At the PET-MAD-S 1.6 (machine-learned potential) level, Pb$_2$STe (space group P4/mmm) shows a cell volume per atom of 31.1 Å^3/atom.
According to GGA-PBEsol, SiGeN2O (space group P21) has a cell volume per atom of 12.9 Å^3/atom.
According to GGA-PBE, CdInAlO4 (space group R3m) has a cell volume per atom of 12.7 Å^3/atom.
At the PET-MAD-S 1.6 (machine-learned potential) level, orthorhombic TaMoGe2Si2 (space group Amm2, orthorhombic) shows a cell volume per atom of 14.6 Å^3/atom.
At the GGA-PBEsol level, B2 WMo shows a cell volume per atom of 15.5 Å^3/atom.
At the MACE-MPA-0 (machine-learned potential) level, LaRhSi$_3$ (space group I4mm) shows a cell volume per atom of 18.3 Å^3/atom.
At the EAM (force field) level, Ta3Mo5 (space group Im-3m) shows a cell volume per atom of 16.4 Å^3/atom.
According to SevenNet-0 (machine-learned potential), Ni2In3 (space group P-3m1) has a cell volume per atom of 18.1 Å^3/atom. As measured, it has a volume of 17.65 Å³/atom (diffraction).
According to PBE+D3, MgZnO2 (space group Cmmm) has a cell volume per atom of 12.7 Å^3/atom.
At the GGA-PBE level, Ce3HfO8 (space group Pm-3m) shows a cell volume per atom of 12.9 Å^3/atom.
At the r²SCAN level, NiIn2 (space group I4/mcm) shows a cell volume per atom of 18.5 Å^3/atom.
At the PET-OMAD-S (machine-learned potential) level, Ti$_2$MoWSi$_8$ (space group C222) shows a cell volume per atom of 13.5 Å^3/atom.
At the r²SCAN level, W2HfTiO8 (space group Pmmm) shows a cell volume per atom of 11.4 Å^3/atom.
At the SevenNet-l3i5 (machine-learned potential) level, VWSi$_4$ (space group C2/m) shows a cell volume per atom of 13.2 Å^3/atom.
At the GFN1-xTB (tight binding) level, CSi$_5$ (space group C2/m) shows a cell volume per atom of 18.1 Å^3/atom.
According to Stillinger-Weber (force field), cadmoselite (cadmium(II) selenide) has a cell volume per atom of 27.7 Å^3/atom. Experimentally, CdSe (P63mc) has a volume of 28.05 Å³/atom (diffraction).
At the PET-OMat-S (machine-learned potential) level, rock-salt cadmium(II) telluride shows a cell volume per atom of 28.9 Å^3/atom. Experimentally, CdTe (F-43m) has a volume of 34.01 Å³/atom (diffraction).
At the PET-OMat-S (machine-learned potential) level, Sc$_2$InN$_3$ (space group I4/mmm) shows a cell volume per atom of 12.1 Å^3/atom.
According to GGA-PBEsol, CdZn$_5$S$_4$Te$_2$ (space group Cm) has a cell volume per atom of 22.6 Å^3/atom.
According to PET-MAD-S 1.6+D3(BJ) (machine-learned potential), Ga$_3$Se$_2$S (space group Cm) has a cell volume per atom of 23.4 Å^3/atom.
According to GGA-PBEsol, Ga$_2$Al$_2$AsSb$_3$ (space group Cm) has a cell volume per atom of 27.2 Å^3/atom.
At the MACE-MPA-0 (machine-learned potential) level, CoNiSi$_4$ (space group P4/mmm) shows a cell volume per atom of 13.1 Å^3/atom.
According to GGA-PBE, PbFCl-type BaFI has a cell volume per atom of 29.1 Å^3/atom. In experiments on it, the volume is 28.74 Å³/atom (diffraction).
At the LDA level, Au$_4$O$_3$S$_3$ (space group C2) shows a cell volume per atom of 16.2 Å^3/atom.
At the GGA-PBEsol level, Mg2Co (space group P6222) shows a cell volume per atom of 16.6 Å^3/atom.
At the GGA-PBEsol level, Si5C3Sn2 (space group Cm) shows a cell volume per atom of 15.7 Å^3/atom.
According to SevenNet-l3i5 (machine-learned potential), Sr2PrSbO6 (space group Fm-3m) has a cell volume per atom of 15.9 Å^3/atom.
At the LDA level, Sc3In2N5 (space group Immm) shows a cell volume per atom of 11.5 Å^3/atom.
According to r²SCAN, MgCdZn$_3$Se$_5$ (space group Imm2) has a cell volume per atom of 24.6 Å^3/atom.
According to PBE+D3(BJ), NbWO4 (space group Cm) has a cell volume per atom of 11.9 Å^3/atom.
According to MACE-MPA-0 (machine-learned potential), MgHgSe$_2$ (space group P3m1) has a cell volume per atom of 29.1 Å^3/atom.
At the PW91 level, t-hafnium(IV) oxide shows a cell volume per atom of 11.3 Å^3/atom. As measured, HfO2 (P21/c) has a volume of 11.53 Å³/atom (diffraction).